PBEsol run on Cs₄Tl₄Te₄SeS (P-1), -2.25% biaxial strain in the (001) plane finished: cell volume per atom = 40.2 A^3/atom
PBEsol run on WMn2B4 (Immm), +3% biaxial strain in the (010) plane finished: cell volume per atom = 8.7 A^3/atom
PBEsol run on Ba-Sr-Co-Pd compound Ba₄Sr₆CoPd (Pmmm) finished: cell volume per atom = 46.5 A^3/atom
PBEsol run on vanadium iron sulfide (VFe₅S₈) (Pm), at 20 GPa finished: cell volume per atom = 12.5 A^3/atom
HSE06 run on MgB₂GeO₆ (R-3) finished: cell volume per atom = 8.7 A^3/atom
AM05 run on Ba2CuO2ClBr (I4mm) finished: cell volume per atom = 20.9 A^3/atom
MACE-MPA-0 (machine-learned potential) run on InAl₂B₂As₅ (P1), P1 order with 50% unlike pairs finished: cell volume per atom = 20.5 A^3/atom
PBEsol run on Ti₂Ru₂CoCuAl₂ (P-4m2), P-4m2 order with 33% unlike pairs finished: cell volume per atom = 13.2 A^3/atom
r2SCAN+D3(BJ) run on TaW2ReS8 (Cm), +2% uniaxial strain along [001] finished: cell volume per atom = 18.2 A^3/atom
HSE06 run on ReMoPAs₃ (Cm) finished: cell volume per atom = 15.8 A^3/atom
PBEsol run on tetragonal strontium stannate, at 6 GPa finished: cell volume per atom = 12.7 A^3/atom [measured: SrSnO3 (Pnma) at ambient pressure: volume = 13.13 Å³/atom (diffraction)]
rev-vdW-DF2 run on Ti₂VSSe₅ (P3m1) finished: cell volume per atom = 20.4 A^3/atom
HSE06 run on Zn₂MnPN₄ (Amm2) finished: cell volume per atom = 10.7 A^3/atom
r2SCAN run on V2Co3NiSi6 (R3m) finished: cell volume per atom = 13.0 A^3/atom
PBEsol run on copper iron selenide (CuFe₅Se₈) (F-43m) (remark: doubtful) finished: cell volume per atom = 16.9 A^3/atom
rev-vdW-DF2 run on ScHSSe (Cmc2₁), +2% biaxial strain in the (010) plane finished: cell volume per atom = 21.9 A^3/atom
SCAN run on SiGe3 (P3m1), -1.5% biaxial strain in the (0001) plane finished: cell volume per atom = 21.5 A^3/atom
HSE06+D3 run on alpha-CF4 (C2/c), at 2 GPa finished: cell volume per atom = 11.3 A^3/atom [measured: CF4 (C2/c) at ambient pressure: volume = 13.32 Å³/atom (diffraction)]
r2SCAN run on vanadium indium aluminum carbide (V₄InAlC₂) (P-6m2), at 6 GPa finished: cell volume per atom = 12.2 A^3/atom
HSE06 run on GaInPAs (Pmm2), at 2 GPa finished: cell volume per atom = 23.5 A^3/atom
MACE-MPA-0 (machine-learned potential) run on Fe-Pt-Pd-Ir compound Fe₆PtPdIr₂ (P4mm) (remark: not the ground state) finished: cell volume per atom = 13.4 A^3/atom
r2SCAN+rVV10 run on HfVSe₃Te (P3m1) finished: cell volume per atom = 24.6 A^3/atom
r2SCAN run on CoNi₇Si₂Ge₂ (Pm), +1% biaxial strain in the (010) plane finished: cell volume per atom = 11.2 A^3/atom
WC run on BaBF5 (Pmn21) finished: cell volume per atom = 13.2 A^3/atom
HSE06 run on yttrium nickel aluminum silicide (YNiAl₄Si₂) (R-3m) finished: cell volume per atom = 18.1 A^3/atom
rev-vdW-DF2 run on InB₇P₆As₂ (P3m1), +0.8% biaxial strain in the (0001) plane finished: cell volume per atom = 14.0 A^3/atom
PBEsol run on Ti4VIn3 (I4/mmm), +2% uniaxial strain along [100] finished: cell volume per atom = 17.5 A^3/atom
r2SCAN run on yttrium gallium nitride (YGaN₂) (C2/m) finished: cell volume per atom = 12.5 A^3/atom
r2SCAN run on Pb₃SnS₂Se₂ (Pmm2) finished: cell volume per atom = 27.7 A^3/atom
PBEsol run on Mg2Ir2Ga3 (C2/m), -2.4% biaxial strain in the (001) plane finished: cell volume per atom = 16.4 A^3/atom
r2SCAN run on Cs2ReF6 (P-3m1) finished: cell volume per atom = 18.8 A^3/atom
PET-MAD-S 1.6 (machine-learned potential) run on zinc hexafluorotitanate (ZnTiF₆) (Fm-3m), at 16 GPa finished: cell volume per atom = 12.8 A^3/atom